- GeNb7 (#200): r2SCAN mean density of states in a window of roughly ±0.2 eV centred on E_F 0.785 states/eV per atom, G_H 71.11 GPa, modulus of elasticity (Hill average) 188.2 GPa, elastic stiffness coefficient c11 273.0 GPa, elastic stiffness coefficient c12 130.3 GPa, elastic stiffness coefficient c44 70.94 GPa
- KAg3SnSe4 (P-43m): PET-OMat-S (machine-learned potential) E_f -0.34 eV atom⁻¹
- O4PtRu (#65): LDA+SOC mean density of states in a window of roughly ±0.4 eV centred on E_F 0.547 states/eV per atom
- CuO (copper(II) oxide) (#131): HSE06 (remark: without LO-TO splitting) highest-frequency Γ mode without LO–TO splitting 513 cm-1; vs measured: CuO (monoclinic tenorite, C2/c): highest zone-centre phonon 633.5 cm⁻¹ (powder, in situ Raman)
- Cd3Zn5S8 (P3m1): r²SCANh theoretical electronic band gap 2.46 eV
- B19 IrMo (#51): vdW-DF2 wavenumber of the lowest-lying optical phonon at the Brillouin zone centre (negative if imaginary) 83.53 cm-1
- CoMn (#221): PBEsol+DMFT long-time d-shell moment in the paramagnet (maximum over sites) 3.236 μ_B, max. instantaneous d moment 3.469 μ_B
- PbCdZn6Se8 (P-42m): PET-OMat-S (machine-learned potential) (remark: doubtful: the cell is unstable against strain in DFT) bulk elastic modulus 49 GPa
- wurtzite zinc(II) selenide (#186): PBEsol direction-averaged lattice contribution to the thermal conductivity at room temperature 16.73 W/m-K, κ_lat ⊥ c at room temperature 16.31 W/m-K, κ_ph ∥ c at room temperature 17.57 W/m-K, average lattice thermal conductivity of the isotopically pure crystal at room temperature 17.47 W/m-K; vs measured: ZnSe (F-43m): thermal conductivity 18 W/(m K) (polycrystal, CVD), thermal conductivity 0.19 W/(cm K) (300 K, lattice part); ZnSe (sphalerite, F-43m): thermal conductivity 19 W/(m K)
- CdHg3TeSSe2 (Amm2): PBEsol cell volume per atom 29.2 Å^3/atom
- H6MnNa3 (#148): HSE06 (remark: without LO-TO splitting) highest-frequency Γ mode without LO–TO splitting 1761 cm-1
- C4Mo2SiTi (#156): optB86b-vdW cell volume per atom 12.1 Å^3/atom